Simulation summary

ZnBe2WN4 (space group Pc)
functional: HSE06
calculated direct band gap: 3.94 eV
calculated E_g (with SOC): 3.72 eV

NaSnCl3 (space group R3c)
functional: PBEsol
calculated direct band gap: 2.89 eV

WMoSe2S2 (space group P-6m2)
functional: HSE06+D3
calculated direct band gap: 1.14 eV
calculated E_g (with SOC): 0.89 eV
crystal density: 7.83 g/cm³
formation energy with respect to competing phases: 44 meV/atom
experiment: WMoSe2S2 (alloy, P63/mmc): optical gap 1.74 eV (nanostructure, UV-Vis absorbance)

GaAsCl (space group P-3m1)
functional: HSE06
calculated direct band gap: 1.23 eV

Cd2SnSe4 (space group I-4)
functional: HSE06
calculated direct band gap: 1.66 eV

K2SiH2F4 (space group Imm2)
functional: HSE06
calculated direct band gap: 7.45 eV

RbK2Bi (space group P63/mmc)
functional: HSE06
calculated direct band gap: 0.39 eV

2H-AgCoO2
functional: r2SCAN+U
calculated direct band gap: 2.39 eV

Na2ZnCoF6 (space group C2/m)
functional: r2SCAN+U
calculated direct band gap: 3.88 eV

Pb2DySbO6 (space group R3)
functional: HSE06
remark: 4f levels left out
calculated direct band gap: 4.09 eV

KNa2BP2 (space group I4/mmm)
functional: r2SCAN
calculated direct band gap: 2.18 eV

KBaInAs2 (space group Ima2)
functional: HSE06
calculated direct band gap: 1.80 eV
crystal density: 4.42 g/cm³

LiTaO2 (space group P63/mmc)
functional: HSE06
calculated direct band gap: 2.72 eV
crystal density: 9.66 g/cm³

alpha-Rh2O3
functional: HSE06
calculated direct band gap: 2.71 eV
experiment: Rh2O3 (III, Pbca): band gap 1.2 eV

Hg2SeBr2 (space group I-4m2)
functional: HSE06
calculated direct band gap: 1.32 eV

CsBrCl4 (space group I4/mcm)
functional: HSE06
calculated direct band gap: 3.46 eV